Within rMS-RPBEl, bismuth at the zirconium position in SnZrS₃ (Pnma, No. 62) (1 in 8) is found to have a theoretical widest gap near the Fermi level of 1.179 eV and a theoretical gap between filled and empty levels of 0.000 eV. In the lab, undoped SnZrS3 (Pnma) shows a band gap of 1.21 eV (powder, optical measurement).
A neutral tungsten antisite on the sodium site (site 2 of 3) in Na₃LiWO₅ (P1̄, No. 2) (40-atom cell) was studied in HSE, where its theoretical widest gap near the Fermi level equals 2.358 eV, its theoretical gap between filled and empty levels equals 1.802 eV and its net spin moment of the cell equals 1 μB.